Calculated properties

Crystal; Symmetry; measured; Method; Lattice constant a [Å]; Lattice constant c [Å]
ThSi2-type BaGe₂; I4₁/amd; a = 4.769, c = 14.737 Å; r2SCAN+D3; 4.759; 14.650
C14 HfAl₂; P6₃/mmc; a = 5.241, c = 8.674 Å (powder X-ray diffraction); PBE0; 5.236; 8.678